Calculated properties

crystal, symmetry, case, measured, functional, remark, result
InZnScO4, "R3m, no. 160", -, -, r2SCAN+rVV10, -, calculated smallest direct gap 2.288 eV
ordered HgS0.8Se0.2, "R3m, no. 160", -, -, MACE-MPA-0 (machine-learned potential), -, volume 27.9 Å³ per atom
Nb3TaAs2P2, "Cm, no. 8", +2% (001) biaxial strain, -, DFT-PBEsol, -, volume 16.7 Å³ per atom
Na7InO4, "Cmmm, no. 65", -, -, SevenNet-l3i5 (machine-learned potential), -, volume 17.5 Å³ per atom
rock-salt SnTe, "Fm-3m, no. 225", at a pressure of 1.5 GPa, "SnTe (Fm-3m) at ambient pressure: a = 6.305 Å (powder XRD); SnTe (cubic, Fm-3m) at ambient pressure: density 6.445 g/cm³ (298 K)", DFT-PBEsol, -, lattice constant a 6.224 Å; density 6.786 g/cm³; mean distance to the nearest neighbour 3.112 Å; shortest distance from Sn to its first shell of neighbours 3.112 Å; longest distance from Sn to its first shell of neighbours 3.112 Å; change in volume -2.958 %
ordered CdSe0.5Te0.5, "R3m, no. 160", +2% (0001) biaxial strain, -, PET-MAD-S 1.6+D3(BJ) (machine-learned potential), -, "energy relative to the unstrained cell 5.103 meV/atom; mean in-plane stress, positive in tension 1.307 GPa"
Sr2BiTaO6, P4/mmm, at 6 GPa, -, DFT-PBE, -, density of states within about 0.2 eV of the Fermi level 0.104 states/eV per atom
Pb2Si6C7Ge, "P3m1, no. 156", -, -, rev-vdW-DF2, -, lattice constant a 3.219 Å; lattice constant c 24.72 Å; density 5.538 g/cm³; mean distance to the nearest neighbour 1.986 Å; shortest distance from C to its first shell of neighbours 1.845 Å; longest distance from C to its first shell of neighbours 2.333 Å
CaAg2O2, I41/amd, -, -, DFT-r2SCAN, without LO-TO splitting, highest zone-center phonon 559 cm⁻¹
AuPd2AgSb2, "P3m1, no. 156", -, -, MACE-MPA-0 (machine-learned potential), -, lowest optical phonon at the zone centre (negative if imaginary) 45.10 cm⁻¹
Zn5MgSe6, "Pmm2, no. 25", -, -, DFT-PBEsol, -, hole mass (harmonic mean over directions) 0.257 m_e; shear modulus (Hill average) 25.70 GPa; Young's modulus (Hill average) 67.78 GPa; Poisson's ratio (Hill average) 0.319; longitudinal speed of sound in a polycrystal 4.410 km/s
HfSi2N4, "Cc, no. 9", at a pressure of 4 GPa, -, HSE06@PBE, -, calculated smallest direct gap 3.370 eV
Zn2MgO3, "P3m1, no. 156", "P3m1 ordered phase, 17% dissimilar pairs", -, DFT-PBE, -, volume 12.3 Å³ per atom
PtF2, "P42/mnm, no. 136", -, -, DFT-PBE, doubtful: it relaxed to a cell whose proportions differ from the given one's by over 8%, calculated band gap 0.00 eV
Bi2SeTe2, -, nanosheet, -, MS2, doubtful, electron affinity 4.30 eV
NaCl-type InTe, -, "biaxially strained by +1% in the (001) plane, cell otherwise fixed", -, SevenNet-0 (machine-learned potential), -, lowest optical phonon at the zone centre (negative if imaginary) 36.77 cm⁻¹